First-principles data

When Ni2SiO4 [Fd-3m] is calculated with r2SCAN, the net spin moment is 0.00 μ_B/atom. We ran r2SCAN on the strontium ruthenium oxide Sr$_2$Ru$_2$O$_7$ [#227] and found that its net spin moment is 0.02 μ_B/atom. When LiNbO3-type FeGaO$_3$ [#161] is calculated with HSE06, the calculated band-gap energy is 3.83 eV. When FeGaO3 (rhombohedral, R3c) is measured, the band gap is 2.26 eV (film, nanostructure, UV-vis absorption). We ran r2SCAN on intermetallic LaPd$_2$ZnAl [#129] and found that its shear modulus is 16 GPa and its tensile modulus is 47 GPa.